1. hexagonal TiReS4 in No. 187, at 2 GPa: PBE+D3(BJ) V/N 17.0 Å^3/atom
2. zinc-blende GaSb in F-43m: MS2 V/N 28.5 Å^3/atom
3. HfZrTi2O8 in C222: SevenNet-l3i5+D3(BJ) (machine-learned potential) V/N 12.9 Å^3/atom
4. MgZn3O4 in Amm2: vdW-DF-cx V/N 12.0 Å^3/atom
5. trigonal CdHg2Se3 in No. 156: LAK V/N 31.1 Å^3/atom
6. monoclinic ordered Sb2S0.5Te2.5 in No. 6, +1.5% uniaxial strain along [001]: PET-OMat-S+D3(BJ) (machine-learned potential) V/N 30.7 Å^3/atom
7. paraelectric LiNbO3 in R-3c: SevenNet-0+D3(BJ) (machine-learned potential) V/N 10.9 Å^3/atom; vs observed: volume = 10.29 Å³/atom (diffraction)
8. trigonal CdZn5Te6 in No. 156: r²SCAN V/N 29.6 Å^3/atom
9. TiAl3-type NbGa3: r²SCAN V/N 15.7 Å^3/atom; vs observed: volume = 15.65 Å³/atom (293 K, diffraction)
10. hexagonal NaBa3N in No. 194, -3% biaxial strain in the (10-10) plane: PET-OMat-S (machine-learned potential) V/N 41.8 Å^3/atom
11. rhombohedral ordered MnZr0.5Ti0.5O3 in No. 146: rigid-ion Morse (force field) V/N 11.9 Å^3/atom
12. alpha-germanium(II) telluride in No. 160: PET-OMat-S (machine-learned potential) V/N 28.3 Å^3/atom; vs observed: GeTe (Fm-3m): volume = 27.16 Å³/atom (diffraction)
13. rhombohedral CuAlTi2O6 in No. 146, +2.4% biaxial strain in the (0001) plane: rigid-ion Morse (force field) V/N 9.9 Å^3/atom
14. rock-salt sodium iodide, at 1 GPa: PBE+D3(BJ) V/N 31.2 Å^3/atom; vs observed: NaI (Fm-3m) at ambient pressure: volume = 33.90 Å³/atom (diffraction)
15. wurtzite aluminium antimonide, -0.75% uniaxial strain along [0001]: RPBE+D3 V/N 29.5 Å^3/atom; vs observed: unstrained AlSb (F-43m): volume = 28.86 Å³/atom (diffraction)
16. orthorhombic ZrMo3Fe3Si6 in No. 35, at 5 GPa: SevenNet-0 (machine-learned potential) (remark: not the ground state) V/N 13.7 Å^3/atom